Calculated properties

Calculations on MoW2O9 [Cmmm] (+0.75% uniaxial strain parallel to [001]) with DFT (PBEsol) yield a lattice parameter along the a axis of 7.404 angstrom, a b of 12.79 angstrom, a unit cell dimension c of 3.831 angstrom, a mass density of 5.562 g/cc, a mean NN distance of 1.904 angstrom and a shortest O nearest-neighbour distance of 1.896 angstrom.
With rVV10, we obtain for Mo2W2S5Se3 [P3m1] (+2.4% (0001) biaxial strain) an energy difference ΔE with respect to the unstrained lattice of 15.83 meV/atom and an average in-plane normal stress (+ tensile, − compressive) of 5.168 GPa.
With DFT (PBE), we obtain for Zr4O7Te [Pmm2] (remark: doubtful: it includes the strain energy of another functional's geometry) a formation energy of -2.98 eV/atom.
With DFT-LDA, we obtain for HfW2VN2 [P4mm] (at 2 GPa) a cell volume per atom of 11.6 Å³ per atom.
Calculations on SiGe [Pmm2] with DFT (PBE) (remark: without LO-TO splitting) yield a highest phonon wavenumber at q = 0 (without LO–TO splitting) of 458 cm⁻¹. Experimentally, Si0.5Ge0.5 (diamond-type random alloy, Fd-3m) has a highest zone-centre phonon of 490 cm⁻¹ (film, 300 K, Raman scattering).
Calculations on In5BN4P2 [P3m1] (+2% biaxial strain in the (0001) plane) with DFT (PBEsol) yield a lattice parameter along the a axis of 3.617 angstrom, a unit cell dimension c of 17.85 angstrom, a mass density of 5.774 g/cc, a mean NN distance of 2.086 angstrom, a shortest N nearest-neighbour distance of 1.539 angstrom and a distance from nitrogen to the furthest atom in its first coordination sphere of 2.209 angstrom.
Calculations on CrTi8Na2O19 [C2/m] with PBE+U yield a formation energy of -3.20 eV/atom.
Calculations on SnSrCSe [R3m] (2 GPa) with optB88-vdW yield a cell volume per atom of 28.2 Å³ per atom.
Calculations on LaSb2AlO6 [R3] (7.5 GPa) with DFT (PBEsol) yield a lattice parameter along the a axis of 5.771 angstrom, a unit cell dimension c of 13.27 angstrom, a mass density of 6.579 g/cc and a mean NN distance of 2.012 angstrom.
Calculations on TlLiCl3 [Fm-3m] with DFT (r2SCAN) yield a calculated E_gap of 1.06 eV.
Calculations on Pt3SSe5 [P3m1] with rev-vdW-DF2 (remark: doubtful: it includes the strain energy of another functional's geometry) yield a formation energy of -0.37 eV/atom.
Calculations on Pd3Pt [R-3m] with SevenNet-l3i5 (machine-learned potential) yield a cell volume per atom of 15.5 Å³ per atom.
Calculations on MoWO6 [P4mm] with DFT-LDA yield a lowest zone-center optical phonon frequency (negative if imaginary) of -803.2 cm⁻¹.
Calculations on Co2SrAs2 [I4/mmm] with DFT (PBEsol) yield an electronic DOS in a window of about ±0.2 eV centered on the Fermi energy of 0.717 states/eV per atom, a spin polarization ratio near the Fermi energy of 29.12 % and a maximum local spin moment of 0.430 μ_B.
Calculations on MgGeSb2 [Pna21] (+1% (001) biaxial strain) with DFT (PBE) yield a calculated smallest valence-to-conduction band gap at the same k-point of 0.367 eV.
Calculations on Cu2NiAg [F-43m] with DFT (r2SCAN) yield a formation energy of 0.21 eV/atom.
With AM05, we obtain for a 2D form of VSeTe (both in-plane lattice constants changed by -1%) a calculated E_gap of 0.00 eV.
Calculations on VRuLa2O6 [P4/mmm] (7.5 GPa) with WC yield a spin polarization ratio near the Fermi energy of 59.08 %.
Calculations on thallium(I) chloride [Cmcm] with DFT (PBEsol) yield a calculated smallest valence-to-conduction band gap at the same k-point of 2.143 eV. In experiments on TlCl (CsCl structure, Pm-3m), the smallest direct gap is 3.41 eV (4.2 K, X6+ to X6-).
With DFT (PBE), we obtain for TiZrBa2O6 [P4/mmm] (-3% (001) biaxial strain) an out-of-plane strain ε_⊥ for the (001) orientation of 2.038 %.
Calculations on cubic perovskite CsCdF3 [Pm-3m] (+2% uniaxial strain along [110]) with DFT (r2SCAN) (remark: without LO-TO splitting) yield a highest phonon wavenumber at q = 0 (without LO–TO splitting) of 393 cm⁻¹.
With DFT (PBE), we obtain for Ni4GeSi3 [R3] a single-crystal elastic constant C33 of 218.2 GPa and a single-crystal elastic constant C44 of 23.18 GPa.
Calculations on AgTlGe2O6 [R-3] with DFT (PBEsol) yield a cell volume per atom of 14.1 Å³ per atom.
With DFT (PBE), we obtain for Al2AsP [F-43m] a calculated E_gap of 1.41 eV.